## orthorhombic Al4CO4 in Cmc2_1
HSE results
formation energy: -2.40 eV per atom
measured: formation enthalpy -2303 kJ/mol (powder, 298.15 K, vapour pressure measurements)

## hexagonal SnSe in P6_3mc
HSE06+D3 results
formation energy: -0.41 eV per atom
measured: SnSe (Pnma): formation enthalpy -88.7 kJ/mol, or -0.46 eV/atom (298.15 K)

## monoclinic Cs2CuPSe4 in C2
r²SCAN+rVV10 results
formation energy: -0.78 eV per atom

## tetragonal HfTa10O25 in P-4m2
r²SCAN results
formation energy: -3.00 eV per atom